- Co3NiSi8 (Pm-3m, #221): DFT-LDA average volume per atom 12 A^3/atom
- TlBa2TaNb2O10 (Pmma, #51): r2SCAN meta-GGA Wulff shape elongation 1.13, flatness of the equilibrium crystal habit 4.12, fractional area of the dominant set of symmetry-equivalent faces on the Wulff polyhedron 70 %, weighted surface energy γ̄ (Wulff shape) 0.42 J/m2, E_form (5 nm NP) -2.876 eV/atom, sphericity of the Wulff shape 0.64
- PdAlTe2 (P2/m, #10), (0 0 1)-oriented surface: r2SCAN+rVV10 surface energy σ 0.2 J/m2
- Li2BiSbO6 (P2/c, #13), (1 1 -1)-oriented surface: r2SCAN meta-GGA ionization potential 5.5 eV
- K2AgSbS3 (P213, #198): HSE06 hybrid DFT calculated direct band gap 3.06 eV, calculated band gap including spin-orbit coupling 2.94 eV
- ZrCuSiAs-type LaZnAsO (P4/nmm): HSE06 hybrid DFT calculated electronic band gap 1.3 eV [measured: band gap = 1.5 eV (tetragonal ZrCuSiAs-type, quoted from earlier work)]
- GaTeI (P21/c), (20-1) surface: r2SCAN+D4 surface energy σ 0.2 J/m2
- TiPd7I (P-1, #2): r2SCAN+rVV10 density 9.93 g/cm³, energy relative to the most stable decomposition products 70 meV/atom, cohesive energy of the solid 4.49 eV/atom, density of states at the Fermi level 0.77 per eV per atom
- K40Cu7AsO16Se8 (P1, #1): HSEsol calculated direct band gap 1.32 eV, calculated band gap including spin-orbit coupling 1.27 eV, density 2.56 g/cm³, energy relative to the most stable decomposition products 26 meV/atom
- KMgP (P4/nmm): r2SCAN meta-GGA compression modulus 33 GPa
- Ga15Al16Si2As31 (R3m, #160): HSEsol net magnetic moment μ 0.0 Bohr magnetons per atom
- CsNa2Ba2H5Br2 (I4/mmm, #139): r2SCAN meta-GGA net magnetic moment μ 0.0 Bohr magnetons per atom
- CsY3Zr5N9 (P3m1, #156): r2SCAN+rVV10 enthalpy of formation -1.9 eV/atom
- K3Fe2Co10As36 (P-3, #147): r2SCAN meta-GGA net magnetic moment μ 0.0 Bohr magnetons per atom
- Hf3SnO2(AsO4)4 (Cm, #8): HSE06 hybrid DFT calculated direct band gap 5.12 eV, calculated band gap including spin-orbit coupling 5.07 eV
- Bi2Hf5Ti17O48 (P2, #3): HSE06 hybrid DFT enthalpy of formation -3.1 eV/atom
- CrAsO4 (Cmcm, #63): r2SCAN meta-GGA net magnetic moment μ 0.0 Bohr magnetons per atom
- Rb2Ba5F12 (R-3m, #166): HSE06 hybrid DFT calculated electronic band gap 7.2 eV
- Hf2Mo2SiO12 (Pbcn, #60): r2SCAN meta-GGA compression modulus 46 GPa
- BaHgSe2 (Cmc21, #36): r2SCAN meta-GGA compression modulus 25 GPa
- Pt14Te25 (P3): r2SCAN+rVV10 compression modulus 67 GPa
- K4Li3Tl2Ga3F18 (Immm, #71): r2SCAN meta-GGA clamped-ion permittivity ε_∞ computed with the r2SCAN functional 2.40
- NaGdGe38Se32S8 (P1, #1): r2SCAN meta-GGA (remark: the magnetic order is undecided) net magnetic moment μ 0.1 Bohr magnetons per atom
- Sc4Ti3WN8 (R-3m, #166): DFT (PBEsol) average volume per atom 10 A^3/atom
- LiSr7Bi3Te3 (R3, #146): r2SCAN+rVV10 calculated electronic band gap 1.7 eV
- K3LuH6 (P21/c, #14): HSE06 hybrid DFT calculated direct band gap 4.24 eV, calculated band gap including spin-orbit coupling 4.16 eV, density 2.55 g/cm³, energy relative to the most stable decomposition products 70 meV/atom
- Cu5Ga2Al3O10 (C2/m, #12): r2SCAN meta-GGA enthalpy of formation -2.0 eV/atom
- BaPtAl (P213, #198): r2SCAN meta-GGA density 7.29 g/cm³, energy relative to the most stable decomposition products -26 meV/atom, cohesive energy of the solid 4.69 eV/atom, density of states at the Fermi level 0.61 per eV per atom
- KZnGaP2 (I-4m2, #119): HSE06 hybrid DFT calculated direct band gap 0.84 eV, calculated band gap including spin-orbit coupling 0.82 eV
- 2H-MoTe2, scheme: MBD-FI, parts: layers: the tool for HSE06 with many-body dispersion exfoliation energy (HSE06, no vdW correction) -0.9 meV Å⁻²
- Mg2Zn (Ibam, #72), (0 1 0)-oriented surface: r2SCAN meta-GGA surface energy σ 0.9 J/m2
- Tm3Ru2 (I4/mmm, #139): r2SCAN meta-GGA density 11.10 g/cm³, density of states at the Fermi level 0.414 per eV per atom